- Y6InBiO2 (Fm-3m): SCAN N(E) within ~0.2 eV of E$_{F}$ 0.895 states/eV per atom
- Ti$_{4}$Pt$_{3}$Cu (Pmmm, orthorhombic): PET-OMat-S (machine-learned potential) G$_{H}$ 56.80 GPa, E$_{Hill}$ 153.3 GPa, Poisson's ratio from the Hill-averaged bulk and shear moduli 0.350, isotropic aggregate V$_{P}$ 4.631 km/s, transverse wave speed c$_{T}$ in a polycrystalline solid 2.227 km/s, Debye temperature from elastic constants 300.7 K
- AlGa3SnAs2Se (Cm): GW (G0W0 from HSE06) calculated E$_{g}$ 1.37 eV
- YPt2Li (I4/mmm), on the lattice of YPt2Cu: LDA calculated E$_{g}$ 0.00 eV
- Cu3O (P-31m): r²SCAN lattice parameter a 4.730 Å, lattice parameter c 4.424 Å, ρ 8.008 g cm⁻³, average nearest-neighbor distance 2.057 Å, min. O–1NN distance 2.057 Å, longest O bond length in the first coordination shell 2.057 Å
- Fe$_{3}$GaAl$_{2}$ (P4/mmm, tetragonal): r²SCAN (remark: doubtful: it relaxed to a cell whose proportions differ from the given one's by over 8%) V/N 12.6 A^3/atom
- NbVO$_{5}$ (Ama2, orthorhombic): HSE06 (remark: doubtful) hole effective mass (harmonic mean over directions) 3.007 m0
- MoPdNi2Ge2 (P4mm), -1.5% uniaxial strain along [001], other dimensions held: AM05 N(E) within ~0.2 eV of E$_{F}$ 0.834 states/eV per atom
- ScNbO$_{4}$ (Pnc2, orthorhombic): evGW@r2SCAN calculated E$_{g}$ (direct) 5.874 eV [experimental value: ScNbO4 (monoclinic wolframite-type, P2/c): band gap 4.8 eV (powder, UV-vis diffuse reflectance)]
- ordered Ga$_{0.2}$Al$_{0.8}$Sb (R3m, rhombohedral): r²SCAN (remark: doubtful) c-axis κ$_{lat}$ at 300 K 28.81 W m-1 K-1
- Mg3VO4 (P2/c), -3.6% biaxial strain in the (100) plane, other dimensions held: GW (G0W0 from r2SCAN) calculated E$_{g}$ (direct) 3.807 eV
- MgCd$_{2}$Se$_{3}$ (Cmc2$_{1}$, orthorhombic), (001) plane strained biaxially by +1%: r²SCAN minimum optical phonon frequency ω$_{min}$ at the Γ point (imaginary modes negative) 39.64 cm-1